First-principles data

formula & space group & lab value & method & result \\
\hline
EuMgCdAs2 & P3m1 & - & r2SCAN & saturation magnetic polarisation J$_{s}$ 0.66 T; DOS spin polarization at E$_{F}$ 96 % \\
Li$_{3}$CrCl$_{6}$ & R-3 & - & r2SCAN+U & saturation magnetic polarisation J$_{s}$ 0.17 T \\
Pu2Te4O11Cl2 & P-1 & - & r2SCAN & saturation magnetic polarisation J$_{s}$ 0.26 T \\
CoMn$_{3}$O$_{8}$ & R-3m & - & r2SCAN+U+rVV10 & saturation magnetic polarisation J$_{s}$ 0.94 T \\
Fe2Pt8Au & C2/m & - & r2SCAN & saturation magnetic polarisation J$_{s}$ 0.66 T; DOS spin polarization at E$_{F}$ -21 % \\
M'-ytterbium tantalate & - & saturation moment per atom 0.249 μB (M' monoclinic, powder, isothermal magnetization up to 14 T) & r2SCAN & saturation magnetic polarisation J$_{s}$ 0.16 T \\
EuYCl$_{4}$ & C2/c & - & r2SCAN+rVV10 & saturation magnetic polarisation J$_{s}$ 0.55 T; DOS spin polarization at E$_{F}$ 31 % \\
VNiRhGa & I-4m2 & - & r2SCAN & saturation magnetic polarisation J$_{s}$ 0.23 T; DOS spin polarization at E$_{F}$ 61 % \\
Sc$_{6}$TcTl$_{2}$ & P-62m & - & r2SCAN & saturation magnetic polarisation J$_{s}$ 0.094 T; DOS spin polarization at E$_{F}$ -12 % \\
UPuN$_{2}$ & R-3m & - & r2SCAN & saturation magnetic polarisation J$_{s}$ 0.71 T; DOS spin polarization at E$_{F}$ -16 % \\
Ta2Co3Si & P63/mmc & - & r2SCAN & saturation magnetic polarisation J$_{s}$ 0.061 T; DOS spin polarization at E$_{F}$ 12 % \\
Mn5FeCo4 & P4/mmm & - & r2SCAN & saturation magnetic polarisation J$_{s}$ 1.78 T; DOS spin polarization at E$_{F}$ 65 % \\
Rb$_{2}$GaNpBr$_{6}$ & P2$_{1}$/c & - & r2SCAN+U & saturation magnetic polarisation J$_{s}$ 0.12 T \\
Ni$_{5}$Pd$_{2}$Pt$_{5}$ & C2/m & - & r2SCAN & saturation magnetic polarisation J$_{s}$ 0.51 T; DOS spin polarization at E$_{F}$ -62 % \\
CsV$_{3}$O(PO$_{4}$)(P$_{2}$O$_{7}$)$_{2}$ & Cm & - & r2SCAN+U & saturation magnetic polarisation J$_{s}$ 0.089 T \\
Zr5MnAs3 & P63/mcm & - & r2SCAN & saturation magnetic polarisation J$_{s}$ 0.13 T; DOS spin polarization at E$_{F}$ -12 % \\
Mg$_{2}$FeCo$_{3}$ & R-3m & - & r2SCAN & saturation magnetic polarisation J$_{s}$ 1.05 T; DOS spin polarization at E$_{F}$ -48 % \\
Co$_{2}$Ni & I4$_{1}$/amd & - & r2SCAN & saturation magnetic polarisation J$_{s}$ 1.59 T; DOS spin polarization at E$_{F}$ -65 % \\
Mn3PdPt4 & Cmmm & - & r2SCAN & saturation magnetic polarisation J$_{s}$ 0.42 T; DOS spin polarization at E$_{F}$ -26 % \\
Rb2Ni2PuS4 & C2/m & - & r2SCAN & saturation magnetic polarisation J$_{s}$ 0.11 T; DOS spin polarization at E$_{F}$ 100 % \\
Na2PaPuSe4 & P2/m & - & r2SCAN+rVV10 & saturation magnetic polarisation J$_{s}$ 0.39 T; DOS spin polarization at E$_{F}$ 100 % \\
LiCoP3O9 & P212121 & - & r2SCAN+U & saturation magnetic polarisation J$_{s}$ 0.23 T \\
NbMnGe & P4/nmm & - & r2SCAN & saturation magnetic polarisation J$_{s}$ 0.61 T; DOS spin polarization at E$_{F}$ 9 % \\
Na3PtPu3S8 & R-3m & - & r2SCAN & saturation magnetic polarisation J$_{s}$ 0.48 T \\